Computed values

## dicobalt silicide (space group P6$_3$/mmc, no. 194)
SevenNet-l3i5 (machine-learned potential) results
volume: 10.8 Å³ per atom
experiment: Co2Si (Pnma): volume = 10.89 Å³/atom (diffraction)

## Ni$_3$CoTi$_4$ (space group Cm, no. 8)
r2SCAN results
volume: 13.3 Å³ per atom